Computed values

half-Heusler PdScSb, at 3 GPa; hybrid DFT (HSE06); calculated band gap: 0.51 eV [lab value: PdScSb (F-43m) at ambient pressure: band gap 0.23 eV]
AlN (space group F-43m); DFT (LDA); bulk modulus: 211 GPa [lab value: AlN (wurtzite, P63mc): bulk modulus 202 GPa]
Hf2CB (space group No. 166); MACE-MPA-0 (machine-learned potential); volume: 13.4 Å³ per atom
zinc-blende GaP (space group No. 216), -1.5% biaxial strain in the (001) plane; PBE+rVV10L; hole mass (harmonic mean over directions): 0.207 m_e; energy relative to the unstrained cell: 4.228 meV/atom; mean in-plane stress, positive in tension: -2.131 GPa [lab value: unstrained GaP (cubic, F-43m): hole mass 0.6 m_e]
Al2CuAu (space group No. 156); WC; mean Fermi velocity: 8.599 10⁵ m/s
B1 CsF; DFT (r2SCAN) (remark: doubtful); mean electron effective mass: 0.41 electron masses
Ga2Y (space group No. 191), +1.2% biaxial strain in the (0001) plane; DFT (r2SCAN); resistivity times mean free path, ρλ (in the basal plane): 13.77 10⁻¹⁶ Ω m²; resistivity times mean free path, ρλ (along c): 18.73 10⁻¹⁶ Ω m²
cubic TaKO3; DFT (PBE); mean electron effective mass: 0.40 electron masses [lab value: electron mass 0.8 m_e (perovskite, density-of-states, Seebeck coefficient)]
Cs2AgBiBr6 (space group Fm-3m); DFT (r2SCAN); volume: 36.5 Å³ per atom
fluorite CaF2, at 8 GPa; LAK; volume: 12.6 Å³ per atom [lab value: CaF2 (Fm-3m) at ambient pressure: volume 13.50 Å³/atom (100 K, diffraction)]
BeSO4 (space group I-4); DFT (LDA); calculated smallest direct gap: 7.323 eV
ZrRuN (space group P4/nmm); SevenNet-l3i5 (machine-learned potential); volume: 14.5 Å³ per atom
B2NP (space group No. 8); PBE+D3(BJ); bulk modulus: 191 GPa
rhombohedral MoB2, +1.5% biaxial strain in the (0001) plane; DFT (PBEsol); resistivity from phonons at 300 K (in the basal plane): 13.27 μΩ cm; resistivity from phonons at 300 K (along c): 6.562 μΩ cm; electron-phonon coupling constant λ: 0.373; electrons' mean free path at 300 K: 9.750 nm [lab value: unstrained MoB2 (hexagonal, P6/mmm): resistivity 45 μΩ cm]
ZrSiC2 (space group No. 156), -4.5% biaxial strain in the (0001) plane; DFT (r2SCAN); strain normal to the (0001) plane: 3.937 %
Cu2La (space group No. 191); DFT (r2SCAN); elastic constant C13: 51.83 GPa; elastic constant C33: 83.26 GPa; elastic constant C44: 17.58 GPa; Drude plasma energy (mean over directions): 5.257 eV; Drude plasma energy (in the basal plane): 5.649 eV; Drude plasma energy (along c): 4.370 eV
Ga4As3Sb (space group No. 121); DFT (PBEsol); elastic Debye temperature: 309.3 K
AlBAs2 (space group R3m), +1.6% biaxial strain in the (0001) plane; DFT (PBEsol); strain normal to the (0001) plane: -0.616 %
NaCl-type SrS, +1.2% uniaxial strain along [111]; DFT (PBEsol); energy relative to the unstrained cell: 0.757 meV/atom; uniaxial stress, positive in tension: 0.823 GPa
YNaS2 (space group No. 166); PET-OMAD-S (machine-learned potential); bulk modulus: 47 GPa
KYS2 (space group R-3m); WC; mean electron effective mass: 0.55 electron masses
ZrTiHf2N4 (space group I-4m2); PET-MAD-S 1.6 (machine-learned potential); shear modulus (Hill average): 134.5 GPa; Young's modulus (Hill average): 336.5 GPa; elastic constant C11: 519.6 GPa; elastic constant C12: 80.68 GPa; elastic constant C13: 79.25 GPa; elastic constant C33: 511.5 GPa
YScN2 (space group No. 129); DFT (r2SCAN); hole mass (harmonic mean over directions): 0.371 m_e
rorisite (CaFCl) (space group No. 129); WC (remark: doubtful); hole mass (harmonic mean over directions): 1.478 m_e